First-principles data

| compound | space group | system | measured | theory | remark | result |
|---|---|---|---|---|---|---|
| IrPtSi2 | Pmn21 | (100) facet, 5.3 Å film | - | DFT-PBEsol | - | density of states within about 0.4 eV of the Fermi level 0.431 states/eV per atom |
| ScGaN2 | R-3m | - | - | HSE03 | - | theoretical band gap 2.46 eV |
| HfZr2N3 | I4/mmm | (001) facet, 20.6 Å film | - | DFT-PBE | - | surface energy 1.52 J/m2 |
| InGaAlN3 | P21 | (001) facet, 4.9 Å film | - | PBE+D3 | - | ionization energy 5.77 eV |
| CdZn3O4 | P3m1 | (11-20) facet, 8.2 Å film | - | PBE+D3 | doubtful: it includes the strain energy of another functional's geometry | surface energy 1.03 J/m2 |
| IrNiSi2 | Pmm2 | (110) surface, 8.9 Å film | - | SevenNet-0 (machine-learned potential) | - | surface energy 0.82 J/m2 |
| W2MoSi6 | C2/m | (001) surface, 8.9 Å film | - | revPBE | - | density of states within about 0.2 eV of the Fermi level 0.486 states/eV per atom |
| Ni | - | (001) facet, 3.5 Å film | - | DFT-PBEsol | - | density of states within about 0.2 eV of the Fermi level 1.683 states/eV per atom; spin polarisation near the Fermi level -76.76 %; largest spin moment on one atom 0.698 μB |
| SnGeSi2O8 | Pmmm | - | - | DFT (LDA) | - | hole mass (harmonic mean over directions) 1.444 m_e |
| β-tin-type InSb | I-4m2 | (100) facet, 11.6 Å film | - | DFT-PBEsol | - | surface energy 0.33 J/m2 |
| AlIn2GaAsP3 | Cm | - | - | MS2 | doubtful: it includes the strain energy of another functional's geometry | energy of formation -0.38 eV/atom |
| TiNbAl6 | P4/mmm | Sn substitutional on Al (next to 8 Al and 4 Nb), 1 in 24 | - | TPSS | doubtful: it includes the strain energy of another functional's geometry | substitution energy 0.97 eV |
| Fe2CuNi | P4/mmm | - | - | DFT-PBE | - | lattice constant a 2.531 Å; lattice constant c 7.325 Å; density 8.278 g/cm³; mean distance to the nearest neighbour 2.523 Å; shortest distance between two atoms 2.520 Å |
| Ga4Se3S | Cm | sheet, 1 layer | - | PET-OMat-S+D3(BJ) (machine-learned potential) | - | cleavage energy 0.30 J/m2 |
| GaAlN2 | P3m1 | Mn substitutional on Al (site 1 of 2), 1 in 8 | - | DFT-PBE | doubtful | net spin moment of the cell 3.998 μB |
| rutile-type SiO2 | - | (110) facet, 12.0 Å film | SiO2 (amorphous): ionisation energy = 9.4 eV | HSE06@PBE | - | ionization energy 9.37 eV |
| tetragonal SiS2 | I-42d | (110) facet, 9.5 Å film | - | DFT (LDA) | - | ionization energy 6.78 eV |
| HfZr2CN2 | P-3m1 | (10-10) surface, 5.6 Å film | - | PET-MAD-S 1.6 (machine-learned potential) | - | surface energy 2.85 J/m2 |
| Zr2Hf2C3N | I4/mmm | - | - | PET-OMAD-S (machine-learned potential) | - | energy of formation -1.28 eV/atom |
| PdCdO3 | Cc | (010) facet, 7.1 Å film | - | DFT-HSE06 | - | work function 6.94 eV |
| monoclinic As2Se3 | P21/c | - | formation enthalpy = -86.11 kJ/mol (powder, 298.15 K, fluorine combustion calorimetry) | PBE+D3(BJ) | - | energy of formation -0.09 eV/atom |
| Ru | - | (0001) slab, about 9 Å thick, with Fe for the outermost Ru | - | DFT-PBE | - | net moment 1.19 μB/atom |
| RuMo3Si8 | Cmmm | neutral Si vacancy (next to 3 Mo, 1 Ru and 4 Si), 24-atom cell | - | PW91 | - | density of states within about 0.4 eV of the Fermi level 0.428 states/eV per atom |
| CoFe | Cmmm | - | CoFe (Pm-3m): ordered moment = 2.8 μB (for Fe, ordered alloy, approximate, neutron diffraction and magnetization) | DFT (LDA) | - | density of states within about 0.2 eV of the Fermi level 0.855 states/eV per atom; mean Fermi velocity 3.738 10⁵ m/s; spin polarisation near the Fermi level -65.22 %; largest spin moment on one atom 2.665 μB |